{"formula": "NaCaVO4", "sg": "Cmcm", "xc": "HSE06", "calculated electronic band gap [eV]": 5.32}
{"formula": "GaNaTe2", "sg": "No. 140", "case": "start: r²SCAN", "xc": "GW (G0W0 from r2SCAN)", "calculated electronic band gap [eV]": 1.26}
{"formula": "Cu2YLuTe4", "sg": "No. 10", "xc": "HSE06", "calculated electronic band gap [eV]": 0.78}
{"formula": "Rb2ZrBr6", "sg": "Fm-3m", "xc": "r2SCAN", "calculated electronic band gap [eV]": 3.09}
{"formula": "Cs2Al2O9P2", "sg": "No. 2", "xc": "HSE06", "calculated electronic band gap [eV]": 6.80}
{"formula": "PdCa2Br2", "sg": "No. 164", "xc": "HSE06", "calculated electronic band gap [eV]": 0.90}
{"formula": "cubic sodium aluminum hexahydride", "xc": "HSE06", "calculated electronic band gap [eV]": 3.51}
{"formula": "Cs2CaBr4", "sg": "I4/mmm", "xc": "DD-r2SCANH with spin-orbit coupling", "calculated electronic band gap [eV]": 7.33}
{"formula": "NiMoAs2", "sg": "No. 194", "case": "no spin", "xc": "r2SCAN", "calculated electronic band gap [eV]": 0.00}
{"formula": "Ac2O2Te", "sg": "No. 164", "xc": "HSE06", "calculated electronic band gap [eV]": 1.96}
{"formula": "TiPb2O6", "sg": "No. 136", "xc": "HSE06", "calculated electronic band gap [eV]": 2.31}
{"formula": "Na4LiAu3O4", "sg": "Pmn21", "xc": "DD-r2SCANH with spin-orbit coupling", "calculated electronic band gap [eV]": 3.17}
{"formula": "monoclinic potassium hexafluoroyttrate", "xc": "HSE06", "calculated electronic band gap [eV]": 8.85}
{"formula": "LiAlSe2", "sg": "I-42d", "xc": "DD-r2SCANH with spin-orbit coupling", "calculated electronic band gap [eV]": 4.61, "experiment": "LiAlSe2 (Pna21): band gap 3.6 eV (powder, optical band gap)"}
{"formula": "SnZnNa2S4", "sg": "No. 82", "xc": "HSE06 with spin-orbit coupling", "calculated electronic band gap [eV]": 3.13, "experiment": "band gap 3.1 eV (tetragonal)"}
{"formula": "SnPb2S4", "sg": "No. 55", "xc": "r2SCAN", "calculated electronic band gap [eV]": 1.20}
{"formula": "CdKP7", "sg": "No. 150", "xc": "r2SCAN", "calculated electronic band gap [eV]": 2.23}
{"formula": "ordered Cs1.5Li1.5As", "sg": "No. 189", "xc": "HSE06", "calculated electronic band gap [eV]": 0.66}
{"formula": "W2CuTmO8", "sg": "No. 2", "xc": "HSE06", "remark": "4f levels left out", "calculated electronic band gap [eV]": 2.46}
{"formula": "lutetium oxysulfide", "sg": "No. 164", "xc": "HSE06", "calculated electronic band gap [eV]": 4.20, "experiment": "optical gap 4.48 eV (at an unstated temperature, by diffuse reflectance, on a powder)"}
{"formula": "Cs2(N3)Br", "sg": "P4/mbm", "xc": "r2SCAN+rVV10", "calculated electronic band gap [eV]": 4.43}
{"formula": "Pd2FeTe2", "sg": "No. 11", "xc": "r2SCAN", "calculated electronic band gap [eV]": 0.00}
{"formula": "Cs2LiAlF6", "sg": "Fm-3m", "xc": "HSE06", "calculated electronic band gap [eV]": 9.30}
{"formula": "VAgRb2S4", "sg": "No. 70", "xc": "PBE", "calculated electronic band gap [eV]": 1.35}